Computed values

1. MnTiF6 (Fm-3m): r²SCAN largest local magnetic moment (spin contribution) 4.404 Bohr magnetons
2. BiMn2BaAs (I4mm, No. 107): M06-SX (remark: not the ground state) largest local magnetic moment (spin contribution) 4.232 Bohr magnetons
3. Gd2Si2O7 (C2/m, No. 12), -0.75% equibiaxial strain in (100): r²SCAN largest local magnetic moment (spin contribution) 6.919 Bohr magnetons, total energy per atom referenced to zero strain 0.851 meV per atom, avg. in-plane stress (+ = tension) -1.353 GPa
4. VCdMgO4 (Cm, No. 8): PBEsol+SOC largest local magnetic moment (spin contribution) 0.995 Bohr magnetons, highest atom-resolved orbital moment mL in absolute value 0.036 Bohr magnetons
5. Ga2MnSe4 (I-4, No. 82), -3.6% equibiaxial strain in (001), other strain components zero: r²SCAN largest local magnetic moment (spin contribution) 4.363 Bohr magnetons, total energy per atom referenced to zero strain 18.26 meV per atom, avg. in-plane stress (+ = tension) -3.510 GPa [experimental value: unstrained Ga2MnSe4 (I-4): ordered moment = 4.8 μB (for Mn, neutron powder diffraction at 4.2 and 3 K)]
6. CaInVF6 (P312), -0.75% uniaxial strain along [0001]: HSE largest local magnetic moment (spin contribution) 1.662 Bohr magnetons, total energy per atom referenced to zero strain 0.067 meV per atom, uniaxial stress (tension positive) -0.157 GPa
7. AuMoFr2I6 (Fm-3m, No. 225): mBJ largest local magnetic moment (spin contribution) 2.571 Bohr magnetons
8. MnSiO3 (R-3): optB88-vdW largest local magnetic moment (spin contribution) 4.345 Bohr magnetons
9. Mn5S4Se (Cm), on the lattice of Cd5S4Se: WC largest local magnetic moment (spin contribution) 4.777 Bohr magnetons
10. RuLaSrBaO6 (R3, No. 146), uniaxial strain ∥ [11-20]: -1.5%: GGA-PBEsol (remark: not the ground state) largest local magnetic moment (spin contribution) 1.667 Bohr magnetons, total energy per atom referenced to zero strain 0.431 meV per atom, uniaxial stress (tension positive) 0.099 GPa
11. CrLiBr4 (I-4, No. 82): r²SCAN largest local magnetic moment (spin contribution) 2.956 Bohr magnetons
12. Ga2FeTe4 (P-42m, No. 111), -3.6% axial strain along [001] at fixed cross-section: HISS (remark: not the ground state) largest local magnetic moment (spin contribution) 3.647 Bohr magnetons, total energy per atom referenced to zero strain 6.949 meV per atom, uniaxial stress (tension positive) -2.046 GPa
13. RuLaBa2O6 (R-3, No. 148): LDA (VWN) (remark: not the ground state) largest local magnetic moment (spin contribution) 1.664 Bohr magnetons [experimental value: RuLaBa2O6 (P-1): ordered moment = 1.96 μB (powder, for Ru, neutron diffraction)]
14. GaCo2Ru (Fm-3m, No. 225): LDA largest local magnetic moment (spin contribution) 1.287 Bohr magnetons
15. MnCaC2O6 (R-3, No. 148): GGA-PBEsol largest local magnetic moment (spin contribution) 4.320 Bohr magnetons
16. L12 Ni3Mn, uniaxial strain ∥ [001]: +1%: HISS largest local magnetic moment (spin contribution) 4.063 Bohr magnetons [experimental value: unstrained Ni3Mn (Pm-3m): ordered moment = 3.2 μB (for Mn, ordered alloy)]
17. O (P42/mnm, No. 136): HISS largest local magnetic moment (spin contribution) 0.660 Bohr magnetons
18. Ni2As2O7 (C2/m, No. 12), external pressure of 15 GPa: PBEsol+SOC largest local magnetic moment (spin contribution) 1.584 Bohr magnetons, highest atom-resolved orbital moment mL in absolute value 0.154 Bohr magnetons
19. BeMnGeSiAs4 (I-4, No. 82): PBEsol+SOC largest local magnetic moment (spin contribution) 3.991 Bohr magnetons, highest atom-resolved orbital moment mL in absolute value 0.011 Bohr magnetons
20. CuRb2Br3Cl (Amm2, No. 38), using the Rb2AgBr3Cl cell parameters: GGA-PBEsol largest local magnetic moment (spin contribution) 0.408 Bohr magnetons
21. VSc3O4Cl4 (Fmm2, No. 42): HSE06+D3(BJ) largest local magnetic moment (spin contribution) 1.655 Bohr magnetons
22. V2S5 (C2/c, No. 15): r²SCAN largest local magnetic moment (spin contribution) 1.818 Bohr magnetons
23. MoLiRb2F6 (Fm-3m, No. 225): LDA (VWN) largest local magnetic moment (spin contribution) 1.903 Bohr magnetons
24. CoBaSiO6 (P312, No. 149), using the BaIrSiO6 cell parameters: PBEsol+SOC largest local magnetic moment (spin contribution) 1.486 Bohr magnetons, highest atom-resolved orbital moment mL in absolute value 0.020 Bohr magnetons
25. KRbCrH5 (Pmmm): LDA (remark: not the ground state) largest local magnetic moment (spin contribution) 2.685 Bohr magnetons
26. MnSr2O2Cl2 (I4/mmm, No. 139): HSE largest local magnetic moment (spin contribution) 4.281 Bohr magnetons
27. WMoSc2Mg2O8 (C2/m, No. 12), uniaxial strain ∥ [010]: +0.75%: vdW-DF2 (remark: not the ground state; doubtful: the run may have ended in a false, metastable or unconverged electronic or spin state) largest local magnetic moment (spin contribution) 0.000 Bohr magnetons
28. Mn2CoAl (F-43m), +1.5% biaxial strain in the (110) plane: r²SCAN+rVV10 (remark: doubtful: the run may have ended in a false, metastable or unconverged electronic or spin state) largest local magnetic moment (spin contribution) 3.669 Bohr magnetons
29. AlRuCl6 (R-3m, No. 166), +2% axial strain along [0001] at fixed cross-section: rVV10 (remark: not the ground state) largest local magnetic moment (spin contribution) 0.751 Bohr magnetons, total energy per atom referenced to zero strain 2.501 meV per atom, uniaxial stress (tension positive) 1.323 GPa
30. ErCsS2 (R-3m, No. 166): PBEsol+SOC largest local magnetic moment (spin contribution) 2.602 Bohr magnetons, highest atom-resolved orbital moment mL in absolute value 3.154 Bohr magnetons
31. SnCu2SiO6 (Pmm2, No. 25), [100]–[010] shear strain: +0.75%: GGA-PBEsol (remark: not the ground state; doubtful: it relaxed to a cell whose proportions differ from the given one's by over 8%) largest local magnetic moment (spin contribution) 0.608 Bohr magnetons, total energy per atom referenced to zero strain 0.052 meV per atom, σ_shear 0.185 GPa
32. VCs2I3F (Immm, No. 71), uniaxial strain ∥ [010]: +3%: r²SCAN largest local magnetic moment (spin contribution) 2.452 Bohr magnetons, total energy per atom referenced to zero strain 3.639 meV per atom, uniaxial stress (tension positive) 1.008 GPa